{"compound": "NaInS2", "space_group": "No. 164", "method": "DFT-r2SCAN", "lattice parameter a [angstrom]": 3.796, "c-axis lattice parameter [angstrom]": 6.757, "volumetric mass density [g/cc]": 3.977, "mean distance to the closest neighbouring atom [angstrom]": 2.709}
{"compound": "BiSbS2F2", "space_group": "No. 31", "method": "r2SCAN+D3(BJ)", "lattice parameter a [angstrom]": 3.847, "lattice parameter b [angstrom]": 6.759, "c-axis lattice parameter [angstrom]": 8.625, "volumetric mass density [g/cc]": 6.410, "mean distance to the closest neighbouring atom [angstrom]": 2.430}
{"compound": "CoB", "space_group": "Pnma", "method": "DFT-r2SCAN", "lattice parameter a [angstrom]": 5.113, "lattice parameter b [angstrom]": 3.044, "c-axis lattice parameter [angstrom]": 3.882, "volumetric mass density [g/cc]": 7.666, "mean distance to the closest neighbouring atom [angstrom]": 1.950, "smallest first-neighbour distance of boron [angstrom]": 1.836, "experiment": "a = 5.247, b = 3.045, c = 3.954 Å (Guinier powder XRD, on the paper's own axes), density = 7.25 g/cm³ (291 K)"}
{"compound": "Ni2C", "space_group": "No. 140", "system": "at 8 GPa", "method": "DFT-r2SCAN", "lattice parameter a [angstrom]": 4.677, "c-axis lattice parameter [angstrom]": 4.582, "volumetric mass density [g/cc]": 8.576, "mean distance to the closest neighbouring atom [angstrom]": 2.053, "avg. NN distance at the C site (10 neighbors) [angstrom]": 2.101}
{"compound": "ZrTiTe4", "space_group": "C2/m", "system": "at 2 GPa", "method": "r2SCAN+D3(BJ)", "lattice parameter a [angstrom]": 14.48, "lattice parameter b [angstrom]": 3.823, "c-axis lattice parameter [angstrom]": 6.654, "volumetric mass density [g/cc]": 6.579, "mean distance to the closest neighbouring atom [angstrom]": 2.788, "smallest first-neighbour distance of titanium [angstrom]": 2.774}
{"compound": "Cs2Ag2HfSe4", "space_group": "No. 21", "method": "DFT-HSE06", "lattice parameter a [angstrom]": 6.389, "lattice parameter b [angstrom]": 14.58, "c-axis lattice parameter [angstrom]": 6.363, "volumetric mass density [g/cc]": 5.469, "mean distance to the closest neighbouring atom [angstrom]": 2.837, "mean interatomic distance between selenium and its 3 nearest neighbouring atoms [angstrom]": 2.650}
{"compound": "TiNbGe", "space_group": "No. 25", "method": "DFT-r2SCAN", "lattice parameter a [angstrom]": 3.684, "lattice parameter b [angstrom]": 3.704, "c-axis lattice parameter [angstrom]": 7.315, "volumetric mass density [g/cc]": 7.102, "mean distance to the closest neighbouring atom [angstrom]": 2.635}
{"compound": "SrCa4CdSe6", "space_group": "No. 12", "system": "-2.4% biaxial strain in the (010) plane", "method": "DFT-r2SCAN", "lattice parameter a [angstrom]": 7.096, "lattice parameter b [angstrom]": 12.94, "c-axis lattice parameter [angstrom]": 7.091, "volumetric mass density [g/cc]": 4.502, "mean distance to the closest neighbouring atom [angstrom]": 2.862, "smallest first-neighbour distance of selenium [angstrom]": 2.741}
{"compound": "Sc4InAl2N7", "space_group": "R3m", "method": "DFT-r2SCAN", "lattice parameter a [angstrom]": 3.123, "c-axis lattice parameter [angstrom]": 53.07, "volumetric mass density [g/cc]": 4.964, "mean distance to the closest neighbouring atom [angstrom]": 2.181}
{"compound": "Ta2Se3", "space_group": "No. 11", "system": "-2% biaxial strain in the (010) plane", "method": "DFT-r2SCAN", "lattice parameter a [angstrom]": 6.481, "lattice parameter b [angstrom]": 3.477, "c-axis lattice parameter [angstrom]": 9.084, "volumetric mass density [g/cc]": 10.03, "mean distance to the closest neighbouring atom [angstrom]": 2.562, "smallest first-neighbour distance of selenium [angstrom]": 2.501, "experiment": "Ta2Se3 (P21/m): a = 6.495, b = 3.408, c = 9.206 Å (cell quoted from ICSD 42982, on the paper's own axes); unstrained Ta2Se3 (Mo2S3 type, P21/m): density = 10.04 g/cm³ (X-ray density, X-ray diffraction)"}
{"compound": "IrSnSe4", "space_group": "No. 2", "method": "r2SCAN+D3(BJ)", "lattice parameter a [angstrom]": 3.711, "lattice parameter b [angstrom]": 6.054, "c-axis lattice parameter [angstrom]": 6.649, "volumetric mass density [g/cc]": 7.500, "mean distance to the closest neighbouring atom [angstrom]": 2.519, "mean interatomic distance between tin and its 6 nearest neighbouring atoms [angstrom]": 2.713}
{"compound": "CaMg2P2", "space_group": "No. 164", "method": "DFT-r2SCAN", "lattice parameter a [angstrom]": 4.228, "c-axis lattice parameter [angstrom]": 6.952, "volumetric mass density [g/cc]": 2.325, "mean distance to the closest neighbouring atom [angstrom]": 2.651}
{"compound": "Al4SiO8", "space_group": "No. 12", "method": "DFT-r2SCAN", "lattice parameter a [angstrom]": 11.78, "lattice parameter b [angstrom]": 2.854, "c-axis lattice parameter [angstrom]": 9.036, "volumetric mass density [g/cc]": 3.548, "mean distance to the closest neighbouring atom [angstrom]": 1.762, "cell angle beta (conventional cell) [°]": 125.6, "experiment": "Al4SiO8 (2:1 mullite, Pbam): density = 3.125 g/cm³ (298 K, X-ray diffraction)"}
{"compound": "Hf2ZrSe2Te4", "space_group": "No. 156", "system": "-0.8% uniaxial strain along [11-20]", "method": "r2SCAN+D3(BJ)", "lattice parameter a [angstrom]": 3.903, "c-axis lattice parameter [angstrom]": 19.80, "volumetric mass density [g/cc]": 7.130, "mean distance to the closest neighbouring atom [angstrom]": 2.789, "smallest first-neighbour distance of tellurium [angstrom]": 2.863, "longest Te–X distance (X = first-shell neighbor) [angstrom]": 2.915}
{"compound": "Sr2IrAuC", "space_group": "P4/mmm", "method": "DFT-r2SCAN", "lattice parameter a [angstrom]": 5.490, "c-axis lattice parameter [angstrom]": 3.835, "volumetric mass density [g/cc]": 8.281, "mean distance to the closest neighbouring atom [angstrom]": 2.535}
{"compound": "rhombohedral graphite (C)", "space_group": "R-3m", "system": "-0.8% biaxial strain in the (0001) plane", "method": "r2SCAN+rVV10", "lattice parameter a [angstrom]": 2.438, "c-axis lattice parameter [angstrom]": 10.01, "volumetric mass density [g/cc]": 2.324, "mean distance to the closest neighbouring atom [angstrom]": 1.407, "smallest first-neighbour distance of carbon [angstrom]": 1.407, "longest C–X distance (X = first-shell neighbor) [angstrom]": 1.407, "experiment": "unstrained C (graphite β, rhombohedral, R-3m): a = 2.461, c = 10.061 Å (hexagonal axes); unstrained C (graphite, P63/mmc): density = 2.22 g/cm³ (true density)"}